Within HSE06@PBE, Sn3GeSi2N8 (space group Imm2, no. 44) (+3.38% [001]/[010] shear strain) is found to have a theoretical minimum direct band gap of 1.993 eV.

BaSrPb2O6 (space group P4/mmm) was studied in MACE-MPA-0 (machine-learned potential), where its K0 equals 106 GPa.

ordered Ge0.2Si0.8 (space group R3m, no. 160) (uniaxial strain ∥ [0001]: +3%) was studied in SCAN, where its theoretical E_gap equals 0.62 eV. Experiment gives Ge0.2Si0.8 (alloy, amorphous) an optical gap of 1.62 eV (film, hydrogenated (a-Si1-xGex:H), glow discharge).

Within PBEsol, an ultrathin sheet of TaSnS4 is found to have an a-axis lattice constant of 3.504 angstrom, a b of 6.431 angstrom, a mean nearest-neighbor separation of 2.477 angstrom, a geometric thickness (center to center of the outermost atoms) of 2.876 angstrom, a minimum distance from Ta to its nearest neighbors of 2.445 angstrom and a maximum distance from Ta to its first-shell neighbors of 2.473 angstrom.

SnSi2O6 (space group C2, no. 5) (under an applied pressure of 3 GPa) was studied in PBE, where its theoretical minimum direct band gap equals 3.509 eV.

Within r2SCAN, In2NiF4 (space group I4/mmm) (remark: not the ground state) is found to have an E_f of -1.93 eV/atom.

Within PBE, Na2VF6 (space group C2/m, no. 12) is found to have a V/N of 14.4 Å³ per atom.

Within PBE+D3(BJ), Ti2SSe2Te (space group Cm, no. 8) (at the lattice parameters of Hf2SSe2Te) is found to have a mean nearest-neighbor separation of 2.561 angstrom and an avg. NN distance at the Ti site (6 neighbors) of 2.620 angstrom.

Within PBE+U, AgFeTi2F11 (space group C2/m, no. 12) is found to have a V/N of 13.9 Å³ per atom.

TaMnB4 (space group Pmmm, no. 47) was studied in r2SCAN, where its net spin moment equals 0.00 Bohr magnetons per atom.

K5AgS3 (space group P-62m, no. 189) ((0001) biaxial strain, ε = -1.5%) was studied in LDA, where its E_strain equals 3.347 meV atom⁻¹ and its ⟨σ∥⟩ (tension positive) equals -1.263 GPa.

ScGaZnO4 (space group R3m, no. 160) (uniaxial strain ∥ [11-20]: -3%) was studied in PBE, where its theoretical E_gap equals 2.16 eV.

BPO4 (space group P1) was studied in r²SCAN+rVV10, where its theoretical minimum direct band gap equals 6.204 eV.

Within HSE06, MnSiN2 (space group Pna21, no. 33) (spin polarization neglected) is found to have a theoretical E_gap of 0.00 eV. When MnSiN2 (Pna21) is measured, the band gap is 3.5 eV (powder, diffuse reflectance).

Mn3CoF8 (space group P-4, no. 81) was studied in PBE+U, where its E_f equals -2.78 eV/atom.

Sc2InGaO6 (space group R3, no. 146) (biaxially strained by +1.5% in the (0001) plane, cell otherwise fixed) was studied in r²SCAN+rVV10 (remark: doubtful), where its directionally averaged hole effective mass (harmonic mean) equals 2.413 m0.

SnGe3SSe3 (space group Pm, no. 6) (under an applied pressure of 4 GPa) was studied in rev-vdW-DF2, where its maximum distance from Ge to its first-shell neighbors equals 2.637 angstrom and its ΔV/V0 equals -9.338 %.

Within r2SCAN, HfTi3O8 (space group Cmmm) is found to have an a-axis lattice constant of 6.559 angstrom, a b of 6.604 angstrom, a lattice parameter c of 6.057 angstrom, a crystal density of 5.697 g/cm^3, a mean nearest-neighbor separation of 1.967 angstrom and a minimum distance from Ti to its nearest neighbors of 1.946 angstrom.

MoNbS2Se2 (space group P3m1, no. 156) was studied in r²SCAN+D3(BJ)-ATM, where its N(E) within ~0.2 eV of EF equals 0.450 states/eV per atom.

Within LAK, VAlO3 (space group R-3, no. 148) is found to have a maximum spin magnetic moment on a single atom of 1.848 μB.

MoSiC2 (space group Ima2, no. 46) was studied in PBE, where its E_f equals 0.31 eV/atom.

YH2Cl (space group P6/mmm, no. 191) was studied in GW (G₀W₀@PBE), where its theoretical minimum direct band gap equals 2.584 eV.

In5GaN6 (space group P31m, no. 157) was studied in r2SCAN, where its a-axis lattice constant equals 6.038 angstrom, its lattice parameter c equals 5.626 angstrom, its crystal density equals 6.805 g/cm^3 and its mean nearest-neighbor separation equals 2.070 angstrom.

Within SevenNet-0+D3(BJ) (machine-learned potential), Cd2HgS2Se (space group P3m1, no. 156) (under an applied pressure of 0.5 GPa) is found to have a V/N of 26.4 Å³ per atom.